Simulation summary

Br4 I2 Pd1 Rb2 (space group I4/mmm) | r²SCAN+rVV10 | volume 33.4 Å3/atom [experiment: volume = 35.45 Å³/atom (diffraction)]